Simulation summary

* ScSbSTe2 (Cm): HSEsol (remark: doubtful: the step to a band edge, which was taken from another method's bands, may not hold here) theoretical minimum direct band gap 0.689 eV
* Ta₃SnS₆ (P6₃/mcm), neutral antisite tantalum on the tin sublattice (Ta_{Sn}), 40-atom cell: DFT-LDA D(E) averaged from about 0.4 eV below to about 0.4 eV above EF 0.287 states/eV per atom
* rhombohedral bismuth selenide (R-3m), nanosheet, 3 layers: PBE+D3 theoretical minimum direct band gap 0.376 eV [measured: Bi2Se3 (tetradymite-type, 6 quintuple layers, R-3m): optical gap = 0.5 eV (few layers, film, 6 layers, optical absorption)]
* AlBNP (P3m1), (11-20) surface, 7.9 Å film: HSE06@PBE theoretical Eg 2.45 eV
* Si₄Ge₃C (P-43m): PW91 D(E) averaged from about 0.4 eV below to about 0.4 eV above EF 0.081 states/eV per atom
* CsLaS₂ (R-3m): DFT (PBEsol) bulk modulus K 40 GPa
* GaAl2As3 (P3m1), (11-20) surface, 6.0 Å film: DFT (PBE) (remark: doubtful: it includes the strain energy of another functional's geometry) surface energy 0.74 J m⁻²
* Sc3In2GaN6 (P3m1): PET-OMAD-S (machine-learned potential) formation energy per atom -0.98 eV atom⁻¹
* ordered Ba₀.₇₅Sr₀.₂₅Si₂ (R32), neutral interstitial barium (Baᵢ), 24-atom cell, from the pure elements: PET-OMat-S (machine-learned potential) E_f 3.23 eV
* (100) CaNiZnP₂ surface (I-4m2), 3.9 Å film: r2SCAN meta-GGA D(E) averaged from about 0.2 eV below to about 0.2 eV above EF 0.645 states/eV per atom
* Co4Cu (Immm), (001) surface, 6.1 Å film: DFT-LDA E_vac − EF 4.86 eV
* ScInO3 (P-3m1): DFT (PBE) volume per atom 12.1 A^3/atom
* Sb₂SeTe₂ (R3m), nanosheet, 3 layers: PBE+D3(BJ) theoretical minimum direct band gap 0.156 eV [measured: bulk Sb2SeTe2 (alloy, R-3m): band gap = 0.24 eV (300 K, infrared transmission)]
* ordered In₀.₅Ga₀.₅Se (C2/m), nanosheet, 4 layers: PET-OMat-S+D3(BJ) (machine-learned potential) cleaving energy 0.43 J m⁻²
* chromium sulfide bromide (Pmmn), nanosheet, 2 layers: HSE06 hybrid DFT theoretical Eg 1.81 eV [measured: CrSBr (Pmmn): optical gap = 1.32 eV (film, 15 layers, 4 K, micro-photoluminescence)]
* Cs2NaFeF6 (Fm-3m), (110) surface, 9.2 Å film: LDA+U (remark: doubtful: it includes the strain energy of another functional's geometry) surface energy 0.58 J m⁻²
* (100) thorium oxyselenide surface (P4/nmm), 8.0 Å film: SevenNet-l3i5 (machine-learned potential) surface energy 0.88 J m⁻²
* Ga₃SeS₂ (C2/m), nanosheet, 2 layers: vdW-DF-cx theoretical Eg 1.87 eV
* (0001) delta-Al₃Ni₂ surface, 4.9 Å film: DFT (PBEsol) mean nearest-neighbour (NN) spacing 2.419 Å, geometric slab thickness excluding atomic radii 3.274 Å, separation of the closest pair of atoms 2.414 Å
* ordered Ge₀.₅Si₂.₅N₄ (R-3m), neutral vacancy on the nitrogen sublattice (V_{N}) (next to 1 Ge and 3 Si), 28-atom cell: DFT (PBE) average outward movement of the atoms coordinating the defect site -0.014 Å, maximum host-atom displacement 0.230 Å
* YLuCl₆ (P-6), neutral oxygen interstitial defect (Oᵢ), 24-atom cell: DFT (PBEsol) (remark: doubtful: it relaxed to a cell whose proportions differ from the given one's by over 8%) theoretical widest band gap in the vicinity of the Fermi level 3.373 eV, theoretical HOMO-LUMO gap 3.373 eV
* Sc2GeSiO7 (Cm): SevenNet-0 (machine-learned potential) volume per atom 12.3 A^3/atom
* NbWTe₄ (P-6m2), neutral vacancy on the niobium sublattice (V_{Nb}), 24-atom cell, from the pure elements: rev-vdW-DF2 E_f 2.48 eV
* (0001) Ti₃Se₄ surface (P6₃/m), 7.1 Å film: DFT (PBE) surface energy 0.74 J m⁻²
* Sc₂TiSiO₇ (Cm): DFT (PBE) (remark: doubtful: it includes the strain energy of another functional's geometry) formation energy per atom -3.21 eV atom⁻¹
* (100) VCoSi surface (Pnma), 8.9 Å film: DFT (PBE) mean nearest-neighbour (NN) spacing 2.332 Å, geometric slab thickness excluding atomic radii 8.707 Å, separation of the closest pair of atoms 2.243 Å
* willemite-II silicon nitride (I-43d), germanium at the silicon position (Ge_{Si}), 1 in 12: DFT (PBEsol) theoretical widest band gap in the vicinity of the Fermi level 3.685 eV, theoretical HOMO-LUMO gap 3.685 eV [measured: undoped Si3N4 (amorphous): band gap = 5.0 eV (approximate value)]
* (10-10) ZrNiAl-type YPdAl surface, 12.4 Å film: DFT (PBE) surface energy 1.37 J m⁻²
* ZnPS₃ (C2/m), nanosheet, 1 layer: r2SCAN+D3(BJ) cleaving energy 0.30 J m⁻²
* (001) MoCrSi₂ surface (P2₁), 4.7 Å film: DFT (PBEsol) (remark: doubtful) E_vac − EF 4.20 eV
* ordered Sn₀.₅Ge₀.₅S₂ (I4₁/a), nanosheet, 2 layers: rev-vdW-DF2 effective mass of electrons 0.25 m0
* Hf₃VSe₈, arsenic at the selenium position (As_{Se}) (next to 3 Hf) in a sheet, 4.17% As: DFT (PBEsol) E_vac − EF 5.47 eV